{"compound": "cubic rubidium hexaiodoplatinate", "measured": "band gap = 1.33 eV (powder)", "method": "DFT (PBEsol)", "calculated E_g^dir [eV]": 0.271}
{"compound": "Cs2Pb2Cl3Br3", "space_group": "Pmmm", "system": "+2.4% uniaxial strain along [010]", "measured": "unstrained CsPbBr1.5Cl1.5 (alloy, Pnma): band gap = 2.6 eV (diffuse reflectance)", "method": "HSE06@PBE", "calculated E_g^dir [eV]": 2.059}
{"compound": "B2 potassium iodide", "system": "biaxially strained by +0.8% in the (110) plane", "measured": "unstrained KI (Fm-3m): band gap = 6.17 eV", "method": "DFT-LDA", "calculated E_g^dir [eV]": 3.424}
{"compound": "sodium bismuth titanate", "space_group": "P4mm", "measured": "Bi0.5Na0.5TiO3 (rhombohedral perovskite, R3c): band gap = 3.3 eV", "method": "r2SCAN meta-GGA", "calculated E_g^dir [eV]": 2.943}
{"compound": "scandium niobate", "space_group": "Cmmm", "measured": "ScNbO4 (monoclinic wolframite-type, P2/c): band gap = 4.8 eV (powder, UV-vis diffuse reflectance)", "method": "LAK", "calculated E_g^dir [eV]": 2.732}
{"compound": "21R-silicon carbide", "system": "under uniaxial strain of -3% in the [11̄00] direction", "measured": "unstrained SiC (3C, F-43m): smallest direct gap = 6.0 eV (298 K)", "method": "DFT (PBEsol)", "calculated E_g^dir [eV]": 2.755}
{"compound": "BaCaW₂O₈", "space_group": "I4̄", "method": "DFT-LDA", "calculated E_g^dir [eV]": 4.186}
{"compound": "ScGa₂AlN₄", "space_group": "Pm", "method": "DFT (PBE)", "calculated E_g^dir [eV]": 2.642}